C10H8Hg2N6S4 (C2/c): theory against experiment

Volume: calculated: r²SCAN+rVV10 13.82 Å³/atom | expt.: 14.19 Å³/atom (100 K, diffraction)